r²SCAN gives the (0 1 0) surface plane of IrPtSi₃ (space group No. 62) a surface energy γ of 1.55 J m⁻².
HSE06 predicts that KCd₂IO₆ (space group No. 146) has a calculated E_g^dir of 3.03 eV.
r²SCAN gives aluminium molybdate (space group No. 148) a heat of formation of -2.46 eV per atom.
band alignment in G0W0 (on r²SCAN's bands) predicts that the (101̄0) surface plane of lithium hexafluoroplumbate(IV) (space group No. 162) has an ionization energy (G0W0) of 11.59 eV and a one-shot GW electron affinity at the most stable facet of 4.32 eV.
r²SCAN+rVV10 gives the (110) surface of CaPtBe (space group I41md) a work function of 3.43 eV.
HSE06 gives TlCdBr3 (space group Pnma) a calculated E_g^dir of 3.63 eV.
r²SCAN predicts that NaLiPtSn (space group F-43m) has a magnetization M of 0.00 μB/atom.
r²SCAN+rVV10 predicts that Na2Eu3 (space group C2/m) has a highest magnetic moment on any atom of 7.38 μ_B, a magnetic polarization J of 0.00 T, a magnitude of the spin polarisation P at the Fermi energy of 0.0 % and a min(E_non-FM) − E_FM of -24.5 meV per magnetic atom.
r²SCAN gives the H interstitial in LaYCu₄ (space group No. 71) a binding energy of an extra hydrogen atom to the host lattice of 0.31 eV, an excess volume of the cell with one added H atom over the pristine cell of 2.8 Å^3 and a change in total cell magnetisation on addition of one hydrogen atom of 0.00 μ_B.
rev-vdW-DF2 predicts that La₂BiI₂ (space group No. 166) has a magnetization M of 0.00 μB/atom.
r²SCAN predicts that WSe₂:Nb (30% WS₂, [Nb] = 10^19.2 cm⁻³, growth temperature 950 °C, anion share 0.7) (remark: in holes, at the solubility limit) has a log10 of the doping limit per cubic centimeter of 20.92.
r²SCAN predicts that TbPtAl₂ (space group No. 63) (remark: 4f moments left out) has a magnetization M of 0.00 μB/atom.
r²SCAN gives Be-doped CuGaSe₂ (10^20.2 cm⁻³) grown at 950 °C with an anion share of 1 and a Cu share of 1 an acceptor energy level of 0.0408 eV.
r²SCAN gives gamma-TCP a volume per atom of 11.4 Å³ per atom. Experiment gives it a volume of 11.42 Å³/atom (diffraction).
PBEsol predicts that GaN: GaN with 1 Si added and 2 Ga removed, in charge state −2, structure 833561 has an energy relative to the initial configuration of 0.79 eV.
r²SCAN gives the (111) surface of Zr2ReOs (space group Fm-3m) a surface energy γ of 2.85 J m⁻².